Computed values

Task: estimate the HSE06 hybrid DFT result for CuHgAlBr6 [#5].
Answer: calculated minimum direct energy gap 2.59 eV

When InGaP2 (alloy, F-43m) is measured, the band gap is 1.9 eV (295 K).
Q: What does HSE06 hybrid DFT give for CuAu-ordered InGaP2 [P-4m2]?
A: The calculated minimum direct energy gap is 1.82 eV.

Q: What does HSE06 hybrid DFT give for CdBeF4 [#88]?
A: The calculated minimum direct energy gap is 7.17 eV.

In experiments on MnS (Fm-3m), the density is 3.99 g/cm³ (cubic, theoretical density).
Q: What does HSE06 hybrid DFT give for alpha-MnS [Fm-3m]?
A: The calculated minimum direct energy gap is 3.53 eV and the calculated density is 4.10 g/cc.

Measurements on LaBiOS2 (layered BiS2-type, P4/nmm) find a band gap of 1.1 eV (ceramic, 300 K, ultraviolet photoemission).
Task: estimate the HSE06 hybrid DFT result for LaBiOS2 [#11].
Answer: calculated minimum direct energy gap 1.24 eV

Task: estimate the HSE06 hybrid DFT result for rubidium phosphate [#198].
Answer: calculated minimum direct energy gap 5.66 eV

Q: What does r2SCAN meta-GGA give for K2MgTi5O12 [#38]?
A: The calculated minimum direct energy gap is 3.39 eV.

Task: estimate the HSE06 hybrid DFT result for In2IBr [#59].
Answer: calculated minimum direct energy gap 1.60 eV